1. Mn2O3 (R-3): MGGAC magnetic moment per atom 0.01 μ_B/atom
2. As2 Cr1 Cs1 S7 (C2), on the lattice of CsCrP2S7: HISS magnetic moment per atom 0.27 μ_B/atom
3. Cu3VSe2Te2 (R3m): HSE06 hybrid DFT calculated energy band gap 1.42 eV
4. F6 Hf1 Nb1 (Fm-3m): r2SCAN meta-GGA cell volume per atom 17.7 A^3/atom
5. Nb5Si3 (I4/mcm), -3.6% biaxial strain in the (110) plane: MACE-MPA-0 (machine-learned potential) cell volume per atom 15.4 A^3/atom; vs experiment: unstrained Nb5Si3 (I4/mcm): volume 15.91 Å³/atom (diffraction)
6. O6 Sr1 Ta2 (P-31m), +2.4% biaxial strain in the (10-10) plane, other dimensions held: HSE06 hybrid DFT calculated E_g (direct) 5.979 eV, strain energy per atom 10.47 meV atom⁻¹, mean biaxial stress (tension positive) 4.883 GPa; vs experiment: unstrained O6 Sr1 Ta2 (orthorhombic, Pnma): band gap 4.4 eV
7. L12 Fe3Pt (Pm-3m), +4.5% uniaxial strain along [110]: r2SCAN+SOC calculated energy band gap 0.00 eV
8. Ga2 La1 Ni4 Y1 (P-6m2), +3.6% biaxial strain in the (0001) plane: r2SCAN meta-GGA cell volume per atom 17.9 A^3/atom
9. Cd2 O10 P2 U1 (C2/m): r2SCAN meta-GGA compression modulus 75 GPa
10. Cu1 Ge1 Rh2 (Fm-3m): DFT (PBEsol) electronic DOS in a window of about ±0.2 eV centered on the Fermi energy 0.396 states/eV per atom, average Fermi velocity 5.131 10⁵ m/s, Voigt–Reuss–Hill shear modulus 76.16 GPa, aggregate Young's modulus Y (VRH) 205.6 GPa, single-crystal elastic constant C11 303.9 GPa, single-crystal elastic constant C12 189.8 GPa
11. Cr4 W5 (I4/mmm): r2SCAN meta-GGA cell volume per atom 14.0 A^3/atom
12. Al1 B1 Cu2 Se4 (Ama2): TASK electron effective mass 0.42 m₀
13. A-type Pu2O3: MACE-MPA-0 (machine-learned potential) cell volume per atom 14.8 A^3/atom; vs experiment: volume 15.10 Å³/atom (diffraction)
14. Ga4 Pd1 Sc5 (P4/mmm): HSE12+SOC calculated energy band gap 0.00 eV
15. Cu1 Fe2 Mo1 Pt4 (P4/mmm), +1.5% biaxial strain in the (001) plane, other dimensions held: vdW-DF-cx magnetic moment per atom 0.85 μ_B/atom
16. Bi1 Sb1 Se1 Te2 (R3m): PET-OMat-S+D3(BJ) (machine-learned potential) Voigt–Reuss–Hill shear modulus 17.23 GPa, aggregate Young's modulus Y (VRH) 44.54 GPa, single-crystal elastic constant C11 66.10 GPa, single-crystal elastic constant C12 20.77 GPa, single-crystal elastic constant C13 27.58 GPa, single-crystal elastic constant C33 42.59 GPa
17. Zn2Ti2SnO8 (C2/m): SevenNet-0 (machine-learned potential) (remark: without LO-TO splitting) ω_max(Γ) 658 cm⁻¹
18. C1 Ge13 Si2 (P3m1): PET-OMAD-S (machine-learned potential) compression modulus 73 GPa
19. TaV3Pt4 (Pmm2): r2SCAN meta-GGA electronic DOS in a window of about ±0.2 eV centered on the Fermi energy 0.687 states/eV per atom
20. Cu1 Lu1 O2 (R-3m): SevenNet-l3i5 (machine-learned potential) single-crystal elastic constant C44 12.17 GPa, ν (Hill average) 0.371
21. As3 La6 P2 Sb1 (Cm): DFT (PBEsol) calculated energy band gap 0.00 eV
22. Al1 Ni1 O6 Sc2 (R3): r2SCAN meta-GGA electronic DOS in a window of about ±0.2 eV centered on the Fermi energy 0.408 states/eV per atom, degree of spin polarisation around E_F 100 %, maximum site-projected spin moment 0.979 μB
23. Al1 K1 O4 Si1 (I-4), -1% biaxial strain in the (001) plane: mBJ calculated E_g (direct) 7.906 eV
24. Fe1 Mn5 Pd6 (C2/m): MACE-MPA-0 (machine-learned potential) (remark: not the ground state) compression modulus 121 GPa